First-principles data

1T-PtSe2 (P-3m1), -2% biaxial strain in the (0001) plane by optB88-vdW (remark: doubtful: it relaxed to a cell whose proportions differ from the given one's by over 8%) -> calculated band-gap energy 0.00 eV; vs measured: PtSe2 (1T, P-3m1): band gap = 0.62 eV (film, bilayer, scanning tunneling spectroscopy)
GeS2Se2Sn, freestanding sheet, uniaxial ε = +2.4% along the shortest lattice translation by HSEsol -> calculated Eg^dir 1.359 eV
C2TaV (P3m1, trigonal) by PET-OMat-S (machine-learned potential) -> mean atomic volume 12.6 Å^3/atom
Nb2Si3C3Sn2 (P3m1) by rev-vdW-DF2 -> ΔEf 0.40 eV atom⁻¹
CdSeTeZn (P3m1, trigonal) by GGA-PBE -> lowest optical phonon frequency at Γ (imaginary shown as negative) 31.23 cm⁻¹
AlZr2 (I4/mcm, tetragonal), +0.5% equibiaxial strain in (001) by EAM (force field) (remark: doubtful: it relaxed to a cell whose proportions differ from the given one's by over 8%) -> mean atomic volume 21.4 Å^3/atom
Zr4MoC5 (R-3m), +1.6% uniaxial strain along [0001] by GGA-PBEsol -> mean atomic volume 12.2 Å^3/atom
CdPb3SeTe3 (P4/mmm, tetragonal), at the lattice parameters of CdHg3SeTe3 by PW91 (remark: doubtful) -> density of states within about 0.2 eV of the Fermi energy 0.068 states/eV per atom
Co2FeS4 (C2/m, monoclinic) by PET-OMat-S (machine-learned potential) -> isotropic shear modulus μ (Hill approximation) 56.78 GPa, modulus of elasticity (Hill average) 138.5 GPa, Voigt-Reuss-Hill Poisson ratio ν_VRH 0.219, polycrystalline longitudinal sound velocity 5.490 km/s, speed of sound (shear waves, polycrystal) 3.292 km/s, θD^el 453.4 K
O8Sn2TiZr (I-4, tetragonal) by SevenNet-0 (machine-learned potential) -> ΔEf -2.35 eV atom⁻¹
MoNbSi4TiV (Pmm2, orthorhombic), -1.2% equibiaxial strain in (010) by GGA-PBEsol -> density of states within about 0.2 eV of the Fermi energy 0.538 states/eV per atom, E_strain 3.140 meV/atom, direction-averaged in-plane stress σip (positive for tension) -2.885 GPa
B4CCo10Te (I422, tetragonal) by MACE-MPA-0 (machine-learned potential) -> lowest optical phonon frequency at Γ (imaginary shown as negative) 76.90 cm⁻¹
SrBa2F6 (P-3m1) by GGA-PBEsol -> K0 64 GPa
MoReTe4 (P-6m2), at 6 GPa by rVV10 -> mean atomic volume 23.8 Å^3/atom
willemite-II silicon nitride, -4.5% equibiaxial strain in (110) by HSE06@PBE -> calculated band-gap energy 5.12 eV; vs measured: unstrained Si3N4 (amorphous): band gap = 5.0 eV (approximate value)
LaZn2 (Imma, orthorhombic) by SevenNet-l3i5 (machine-learned potential) -> mean atomic volume 22.8 Å^3/atom; vs measured: volume = 23.00 Å³/atom (diffraction)